* tetragonal Au4Ca2GaGe3 in P-4m2, No. 115: PBEsol density of states within about 0.2 eV of the Fermi level 0.404 states/eV per atom
* EuNiSn3 in I4mm, -0.8% biaxial strain in the (001) plane: PBEsol density of states within about 0.2 eV of the Fermi level 0.542 states/eV per atom, spin polarisation near the Fermi level 40.23 %, largest spin moment on one atom 6.565 μB, energy relative to the unstrained cell 1.178 meV/atom, mean in-plane stress, positive in tension -0.976 GPa
* trigonal Hf2S5SnTe in P3m1, No. 156: HSE06+D3(BJ) density of states within about 0.2 eV of the Fermi level 0.140 states/eV per atom
* tetragonal CoCuNb2 in I4/mmm, No. 139, -3% [110] uniaxial strain: HSE06 density of states within about 0.2 eV of the Fermi level 0.670 states/eV per atom, energy relative to the unstrained cell 11.95 meV/atom, uniaxial stress, positive in tension -9.197 GPa
* rhombohedral Al4CoCuW2 in R-3m, No. 166, in the unit cell of Ti2CoCuAl4: PBEsol density of states within about 0.2 eV of the Fermi level 0.810 states/eV per atom
* rhombohedral CGaTa2 in R-3m, No. 166: vdW-DF3-opt1 density of states within about 0.2 eV of the Fermi level 0.442 states/eV per atom, mean Fermi velocity 5.173 10⁵ m/s
* tetragonal Al2CdZr in P4/mmm, No. 123: LDA density of states within about 0.2 eV of the Fermi level 0.258 states/eV per atom, mean Fermi velocity 7.844 10⁵ m/s
* orthorhombic Ni2SiV in Pmc21, No. 26: r²SCAN density of states within about 0.2 eV of the Fermi level 0.700 states/eV per atom
* Cu5Ni3 in Cmmm: MS-B86bl density of states within about 0.2 eV of the Fermi level 0.891 states/eV per atom
* rhombohedral As2Cs3In3 in R-3m, No. 166, in the unit cell of Cs3Li3As2: rMGGAC density of states within about 0.2 eV of the Fermi level 0.930 states/eV per atom
* cubic Fe3Sn in Pm-3n, No. 223: v2-sregTM density of states within about 0.2 eV of the Fermi level 0.548 states/eV per atom, spin polarisation near the Fermi level -37.37 %, largest spin moment on one atom 2.649 μB [lab value: Fe3Sn (P63/mmc): ordered moment 2.2 μB (for Fe, saturation magnetisation)]
* monoclinic CHfSiTi in Pm, No. 6, (100) biaxial strain, ε∥ = +3%, ε⊥ = 0: r²SCAN density of states within about 0.2 eV of the Fermi level 0.389 states/eV per atom, energy relative to the unstrained cell 28.06 meV/atom, mean in-plane stress, positive in tension 9.883 GPa